Formula & Space group & Case & expt. & Method & Remark & Result \\
\hline
monoclinic In2Sc3GaN6 & Pm & - & - & evGW@r²SCAN & - & computed smallest direct gap 2.797 eV \\
Mn6ZnSnN2 & P4/mmm & +3% uniaxial strain along [100] & - & mTASK & - & DOS near EF (about ±0.2 eV) 0.410 states/eV per atom; spin polarization P close to the Fermi level -2.34 %; largest local spin magnetic moment μ_spin 4.184 μ_B \\
monoclinic Ca2RhAlO6 & C2/m & - & - & SevenNet-0 (machine-learned potential) & without LO-TO splitting & highest-frequency Γ mode without LO–TO splitting 714 cm⁻¹ \\
monoclinic C5H4N2O2 & P2_1/m & - & a = 6.008, b = 6.352, c = 7.483 Å (single crystal, 293 K, single-crystal X-ray diffraction, on the paper's own axes) & r²SCAN+D3(BJ) & - & length of lattice vector a 5.934 Å; lattice parameter b 6.028 Å; cell parameter along the c axis 7.423 Å; density ρ 1.667 g/cc; average nearest-neighbour interatomic distance 1.155 Å; lattice angle β of the conventional cell 111.4 degrees \\
monoclinic WTa2Al8 & C2/m & uniaxial [001] strain of -3% & - & DFT (r2SCAN) & - & length of lattice vector a 9.311 Å; lattice parameter b 3.835 Å; cell parameter along the c axis 9.629 Å; density ρ 7.509 g/cc; average nearest-neighbour interatomic distance 2.666 Å; min. Al–1NN distance 2.651 Å \\
cubic AuSnBi & P-43m & - & - & DFT (PBEsol) & - & compression modulus 75 GPa \\
tetragonal TiCo8 & I4/mmm & - & - & mBEEF & doubtful: it includes the strain energy of another functional's geometry & formation energy -0.15 eV per atom \\
tetragonal Ni2Cu2Al3 & I4mm & - & - & DFT (r2SCAN) & - & formation energy -0.42 eV per atom \\
tetragonal PtCu3 & P4/nmm & (001)-plane biaxial strain: -1.2% & - & MEAM (force field) & - & mean atomic volume 12.7 Å3/atom \\
triclinic CdAuF5 & P-1 & (001)-plane biaxial strain: -0.75% & - & hybrid DFT (HSE06) & - & longest Au–neighbour distance in the first coordination sphere 1.923 Å \\
Ag2HgGeS4 & I-42m & - & - & PET-OMAD-S+D3(BJ) (machine-learned potential) & - & GH 14.16 GPa; E_Hill 39.75 GPa; elastic stiffness coefficient c11 78.32 GPa; elastic stiffness coefficient c12 63.05 GPa; elastic stiffness coefficient c13 62.60 GPa; elastic stiffness coefficient c33 84.76 GPa \\
MgCd3Se2Te2 & Cmm2 & - & - & r²SCAN0 & - & computed smallest direct gap 2.628 eV; median of the optical transition energies 6.546 eV \\
trigonal TaWZr2S8 & P3m1 & - & - & optB86b-vdW & - & DOS near EF (about ±0.4 eV) 0.360 states/eV per atom \\
SbGaO3 & P4mm & - & - & rev-vdW-DF2 & without LO-TO splitting & highest-frequency Γ mode without LO–TO splitting 654 cm⁻¹ \\
P4SO7 & P-1 & - & - & rev-vdW-DF2 & - & electron effective mass m* 1.52 m_0 \\
MgLa2SiO6 & R-3 & -1.2% biaxial strain in the (0001) plane & - & PET-OMat-S (machine-learned potential) & - & E_strained − E_unstrained 3.435 meV/atom; ⟨σ∥⟩ (tension positive) -4.185 GPa \\
Nb2S3Te & - & isolated sheet & - & LDA (VWN) & - & DOS near EF (about ±0.2 eV) 0.844 states/eV per atom \\
trigonal BaMgAg2As2O8 & P-3 & - & - & DFT (r2SCAN) & - & computed Eg 2.28 eV \\
tetragonal BaVP2 & P4/nmm & - & - & SOGGA & doubtful: it includes the strain energy of another functional's geometry & formation energy -0.77 eV per atom \\
Ni4Al3 & I4/mmm & - & - & DFT (PBEsol) & - & density ρ 6.311 g/cc; average nearest-neighbour interatomic distance 2.414 Å; length of lattice vector a 2.975 Å; cell parameter along the c axis 18.78 Å; avg. NN distance at the Ni site (14 neighbors) 2.649 Å \\
tetragonal ScCu4P2 & P4_2/mnm & - & - & DFT (r2SCAN) & - & DOS near EF (about ±0.4 eV) 0.267 states/eV per atom \\
monoclinic Ca3YCr4O12 & Pm & - & - & PBE+U & - & total magnetic moment per atom 0.45 Bohr magnetons per atom \\
monoclinic Nb12O29 & C2/m & - & volume 13.96 Å³/atom (diffraction) & SevenNet-l3i5 (machine-learned potential) & - & mean atomic volume 14.7 Å3/atom \\
hexagonal ZrTiGe & P-62m & external pressure of 5 GPa & - & DFT (r2SCAN) & - & relative volume change -3.633 % \\
tetragonal FeRh2Ga & P4/mmm & - & - & DFT (PBEsol) & - & elastic stiffness coefficient c12 199.9 GPa; elastic stiffness coefficient c13 195.0 GPa; elastic stiffness coefficient c33 290.2 GPa; elastic stiffness coefficient c44 116.9 GPa; largest local spin magnetic moment μ_spin 3.123 μ_B; MCA energy (positive for easy-axis anisotropy) 0.014 meV/atom \\
2H-YCuO2 & P63/mmc & -4.5% biaxial strain in the (0001) plane, other dimensions held & - & DFT (r2SCAN) & doubtful & hole eff. mass (directional harmonic avg.) 4.722 m_0 \\
monoclinic Cu2ZnSiSSe3 & Cm & Cm atomic arrangement with 50% mixed pairs & - & DFT (PBEsol) & - & mean atomic volume 20.0 Å3/atom \\
hexagonal Al2SeS & P-6m2 & - & - & PET-OMAD-S+D3(BJ) (machine-learned potential) & - & lowest zone-center optical phonon frequency (negative if imaginary) -91.07 cm⁻¹ \\
tetragonal Ba2Ag4CuGe3 & P-4m2 & - & - & DFT-LDA & - & DOS near EF (about ±0.2 eV) 0.432 states/eV per atom \\
monoclinic Ni4AuIn & C2/m & external pressure of 5 GPa & - & BEEF-vdW & - & mean atomic volume 13.4 Å3/atom \\
tetragonal CBr4 & I-42m & external pressure of 3 GPa & - & r²SCAN+D3(BJ) & - & electron effective mass m* 0.92 m_0 \\
tetragonal LaLuBi2 & P4/mmm & - & - & PET-OMat-S (machine-learned potential) & - & formation energy -0.82 eV per atom \\